DFT results

When the (10-11) surface plane of U2PN2 (P-3m1, no. 164) (slab thickness = 5.8 Å) is calculated with DFT-LDA (remark: doubtful: the average over energy may be far from the value at the Fermi level itself, and can even change the other way), the density of states within about 0.2 eV of the Fermi level is 1.848 states/eV per atom.
We ran DFT-LDA on a (110) film of Co4Cu (about 12 Å thick ({210} on the underlying cubic axes)) and found that its net moment is 1.30 μB per atom.
When inverse Heusler Mn2RuSn (F-43m, no. 216) is calculated with r²SCAN (remark: doubtful: the run may have ended in a false, metastable or unconverged electronic or spin state), the lattice constant a is 6.309 Å.
When the (010) surface plane of Ag2TlAsS4 (I222, no. 23) (slab thickness = 13.6 Å) is calculated with HISS (remark: doubtful: the cells may differ in a second way, such as a distortion that only some of them made, so their differences needn't come from the stated change), the calculated smallest direct gap is 2.643 eV.
When the Zr-Co-Ga compound ZrCoGa (P-62m, no. 189) is calculated with optPBE-vdW, the density of states within about 0.2 eV of the Fermi level is 0.698 states/eV per atom.
We ran r²SCAN+D3(BJ) on a Ge atom occupying a Sb lattice site (GeSb) (site 3 of 5) in indium gallium aluminum antimonide (InGaAl3Sb5) (R3m, no. 160) (sublattice concentration 1/20) and found that its calculated widest gap near the Fermi level is 0.591 eV and its calculated gap between filled and empty levels is 0.000 eV.
We ran GGA-PBEsol on a Ti atom occupying an Al lattice site (TiAl) in ordered AlP0.75As0.25 (I-42m, no. 121) (sublattice concentration 1/16) and found that its calculated widest gap near the Fermi level is 1.074 eV and its calculated gap between filled and empty levels is 0.000 eV.
When the Y-Zr-In compound Y9ZrIn6 (P1, no. 1) (middle impurity pair) is calculated with GGA-PBEsol, the density of states within about 0.4 eV of the Fermi level is 1.016 states/eV per atom and the interaction energy of the pair (negative for attraction) is 0.629 eV.
We ran HSE on Ni substituting for Cu in Sr3Cu2Zn2As4 (P-3m1) (1 in 6) and found that its substitution energy is 0.41 eV.
We ran HSE on the (100) surface plane of vanadium nitride (V8N) (P42/mnm, no. 136) (slab thickness = 12.9 Å) (remark: doubtful: it includes the strain energy of another functional's geometry) and found that its surface energy is 3.04 J/m².
When the (110) surface plane of Ta-W-Mo compound TaW2Mo (F-43m, no. 216) (slab thickness = 11.2 Å) is calculated with rev-vdW-DF2, the work function is 4.86 eV.
When the (010) surface plane of cesium bromodiiodide (Pnma, no. 62) (slab thickness = 13.1 Å) is calculated with GGA-PBEsol, the electron affinity is 3.79 eV.
We ran GGA-PBEsol on Cs2Rh2Se3S (Cm, no. 8) and found that its bulk modulus is 61 GPa.
When Ga (Cmce) is measured, the mean surface energy is 0.77 J/m² (293 K). We ran MACE-MPA-0 (machine-learned potential) on the (010) surface of Ga (Cmcm) (12.0 Å film) and found that its surface energy is 0.49 J/m².
We ran HSEsol on Be6Hg2Mg3ZnTe12 (Cm, no. 8) and found that its calculated band gap is 1.58 eV.
In the lab, undoped LaVO4 (monoclinic monazite, P21/c) shows a band gap of 3.5 eV (powder). We ran DD-RSH-CAM on Zn substituting for V in tetragonal LaVO4 (I41/amd) (1 in 6) and found that its calculated widest gap near the Fermi level is 2.903 eV, its calculated gap between filled and empty levels is 0.000 eV, its net spin moment of the cell is 3 μB and its largest spin moment on one atom is 0.704 μB.
We ran r²SCAN on the (100) surface of LaIrRhSb2 (P4/nmm) (9.1 Å film) and found that its surface energy is 0.92 J/m².
When Si substituting for Ga (5-fold site) in CaPt4Ga6 (P-6m2) (1 in 18) is calculated with r²SCAN+SOC (remark: doubtful: it includes the strain energy of another functional's geometry), the substitution energy is 0.01 eV.
We ran MACE-MPA-0 (machine-learned potential) on the W-Ru-Ir-Cu compound W2RuIr4Cu (P3m1, no. 156) and found that its energy of formation is -0.07 eV per atom.
When a (001)-oriented film of Pt-Ni-Cu compound Pt2NiCu3 (approximately 11 Å thick, indexed in the ordered unit cell, with Fe on the outermost Cu sites) is calculated with GGA-PBEsol (remark: doubtful), the density of states within about 0.2 eV of the Fermi level is 0.953 states/eV per atom and the spin polarisation near the Fermi level is -33.18 %.
When Sn7Ge4Si3 (Cm, no. 8) is calculated with r²SCAN+D3(BJ)-ATM, the density of states within about 0.4 eV of the Fermi level is 0.089 states/eV per atom.
When the (10-11) surface plane of α-boron (R-3m, no. 166) (slab thickness = 4.0 Å) is calculated with HISS, the electron affinity is 5.01 eV.
When the (11-20) surface plane of ordered In0.75Ga0.25N (R-3m, no. 166) (slab thickness = 8.0 Å) is calculated with optPBE-vdW (remark: doubtful: it includes the strain energy of another functional's geometry), the surface energy is 1.49 J/m².
When a Li atom occupying a Zn lattice site (LiZn) in La-Zn-Ga compound La3Zn2Ga (P4/mmm, no. 123) (sublattice concentration 1/8) is calculated with MACE-MPA-0 (machine-learned potential), the substitution energy is 0.65 eV.
When the (010) surface of Pd5NiGeSi2 (Amm2) (5.6 Å film) is calculated with GGA-PBEsol, the density of states within about 0.2 eV of the Fermi level is 0.331 states/eV per atom.
We ran optB88-vdW on ordered Sn0.5Ge2.5C (P1, no. 1) and found that its density of states within about 0.4 eV of the Fermi level is 0.047 states/eV per atom.
We ran r²SCAN+D3(BJ) on the (010) surface plane of ordered Mg0.2Zn0.8O (Immm, no. 71) (slab thickness = 6.4 Å) and found that its ionization potential is 5.09 eV.
When a (100)-oriented film of titanium cobalt germanide (TiCo4Ge6) (approximately 9 Å thick, indexed in the ordered unit cell, with Pd on the outermost Co sites) is calculated with r²SCAN, the density of states within about 0.2 eV of the Fermi level is 0.589 states/eV per atom.
We ran HISS on a sheet of CrTe2I (C2/m) (2 layers) and found that its largest spin moment on one atom is 3.519 μB.
We ran HSE on the (110) surface of Ir2ZnAl (Fm-3m) (12.7 Å film) (remark: doubtful: it includes the strain energy of another functional's geometry) and found that its surface energy is 2.40 J/m².
When ordered W0.625Mo0.375 (R32, no. 155) is calculated with HSE (remark: doubtful: it includes the strain energy of another functional's geometry), the energy of formation is 0.12 eV per atom.
When the (0001) surface of TaZn3 (P63/mmc) (20.0 Å film) is calculated with DFT-LDA, the work function is 4.56 eV.